## Al1 C1 Yb3 in Pm-3m
r²SCAN results
volume: 23 Å³ per atom

## Be1 Cd1 Ge1 Se4 in I-4
HSE06 results
calculated least direct gap: 2.85 eV

## CsCl-type rhodium aluminide
r²SCAN results
formation energy: -1.2 eV per atom
measured: formation enthalpy = -212.7 kJ/mol, or -1.102 eV/atom (powder, direct synthesis calorimetry)

## K4Zr3Se14 in C2/c
r²SCAN+rVV10 results
formation energy: -1.2 eV per atom

## LaRu2P2 in I4/mmm
PBEsol, harmonic results
lowest optical phonon at Γ (negative if imaginary) by PBEsol: 99 cm⁻¹
highest phonon at Γ without the LO shift by PBEsol: 387 cm⁻¹
lowest phonon among the waves that double the cell (negative if imaginary) by PBEsol: 55 cm⁻¹
most imaginary phonon (negative, or 0 if there is none) by PBEsol: 0 cm⁻¹
top of the phonon spectrum by PBEsol: 392 cm⁻¹
mean phonon frequency by PBEsol: 222 cm⁻¹

## In1 Mg2 Na1 S4 in Cmmm
r²SCAN results
density: 3.41 g/cm³
energy above competing phases: 34 meV/atom
cohesive energy: 3.70 eV/atom

## ordered PdCd0.5Zn0.5 in I4/mmm
r²SCAN results
resistivity at 300 K: 4 μΩ cm

## indium monosulfide in Pnnm
HSE06 results
formation energy: -0.6 eV per atom
measured: formation enthalpy = -32 kcal/mol (298 K)